First-principles data

crystal & space group & case & theory & remark & static dielectric constant & experiment \\
\hline
Li2ZrF6 & P-31m & - & GGA-PBEsol & - & 9.3 & - \\
γ-P3N5 & #44 & P = 6 GPa & GGA-PBEsol & - & 10.7 & P3N5 (amorphous): static permittivity 4.4 (film, 298 K, plasma-deposited, independent of frequency) \\
HfZrO4 & P-4m2 & -3% uniaxial strain along [001], other dimensions held & GGA-PBEsol & - & 38.5 & Hf0.5Zr0.5O2 (alloy, mixed orthorhombic/tetragonal): static permittivity 36 (298 K, 10 nm ALD film, oxygen-rich (10 s ozone dose), 1 kHz, zero bias, small-signal capacitance) \\
HgF2 & Fm-3m & at 5 GPa & GGA-PBEsol & doubtful & 9.4 & - \\
trigonal Hg1 Mg1 S3 Zn1 & #156 & -2.4% (0001) biaxial strain & GGA-PBEsol & doubtful & 11.3 & - \\
Al2PAs & R3m & -1% uniaxial strain along [1-100] & GGA-PBEsol & - & 11.0 & - \\
orthorhombic Al2 Ga1 N3 & #71 & +2% (001) biaxial strain & GGA-PBE & - & 36.2 & - \\
vacancy-ordered double perovskite Rb2SnCl6 & - & - & GGA-PBEsol & - & 7.8 & - \\
NaBiF4 & R-3m & - & GGA-PBE & - & 20.3 & - \\
hexagonal Ca1 O2 Pb1 & #187 & - & GGA-PBEsol & - & 34.7 & - \\
monoclinic Al5 N6 Sc1 & #12 & +1% uniaxial deformation along [010] & GGA-PBEsol & - & 24.5 & - \\
ZrTiO4 & Pnc2 & - & GGA-PBEsol & - & 40.7 & ZrTiO4 (alloy, Pbcn): static permittivity 46 (293 K, capacitance bridge at 1 kHz) \\
hexagonal Al1 B1 N1 P1 & #187 & -0.8% (0001) biaxial strain & PBE+D3(BJ) & doubtful & 15.9 & - \\
rock-salt AgCl & #225 & - & GGA-PBEsol & - & 12.2 & static permittivity 12.3 (rock salt (B1), at 1 MHz) \\
rhombohedral LiNbO3 & #161 & -2% uniaxial deformation along [1-100] & GGA-PBEsol & - & 36.9 & unstrained LiNbO3 (R3c): static permittivity 28 (single crystal, along polar axis) \\
MgZnO2 & P3m1 & - & GGA-PBE & - & 7.9 & - \\
orthorhombic S1 Se1 Sn1 & #24 & - & PBE+D3(BJ) & doubtful & 12.5 & - \\
ScInAl2N4 & P3m1 & -1% biaxial strain in the (10-10) plane & GGA-PBEsol & - & 11.2 & - \\
tetragonal Ba2 Hf1 O4 & #139 & - & GGA-PBE & - & 30.5 & - \\
cubic Si3N4 & - & +1% (001) biaxial strain & GGA-PBE & - & 13.1 & unstrained Si3N4 (phase not stated): static permittivity 7.5 (300 K) \\
hexagonal Al1 In1 O5 Zn2 & #194 & +2% (0001) biaxial strain & r²SCAN & - & 9.9 & - \\
Al1 As1 & - & - & GGA-PBEsol & - & 11.5 & static permittivity 10.06 (zincblende) \\
tetragonal O6 Sr2 Ti1 Zr1 & #99 & - & GGA-PBEsol & - & 60.2 & - \\
tetragonal Mg4 S1 Se1 Te2 & #111 & +0.5% (001) biaxial strain & GGA-PBEsol & - & 7.7 & - \\
monoclinic B3 O6 Sb1 & #5 & - & GGA-PBEsol & - & 8.9 & - \\
tetragonal Cs1 Na1 Te1 & #129 & - & GGA-PBEsol & - & 8.7 & - \\
rhombohedral BaTiO3 & - & +1% (0001) biaxial strain & GGA-PBE & - & 29.8 & unstrained BaTiO3 (trigonal, R3m): static permittivity 500 (173 to 203 K, approximate, below 1e8 Hz) \\
orthorhombic B1 Ga2 P3 & #44 & - & GGA-PBEsol & doubtful & 12.2 & - \\
cubic Cs1 F3 Mg1 & #221 & - & GGA-PBE & - & 8.2 & - \\
fluorite-type SrCl2 & #225 & - & r²SCAN+D3(BJ)-ATM & - & 7.1 & static permittivity 9.19 (298 K) \\
NiAs-type BaO & #194 & -0.5% (0001) biaxial strain & r²SCAN & - & 22.7 & unstrained BaO (cubic): static permittivity 34 (at 1 MHz) \\
rhombohedral ordered Ge0.5Si2.5N4 & #166 & - & GGA-PBEsol & - & 13.4 & - \\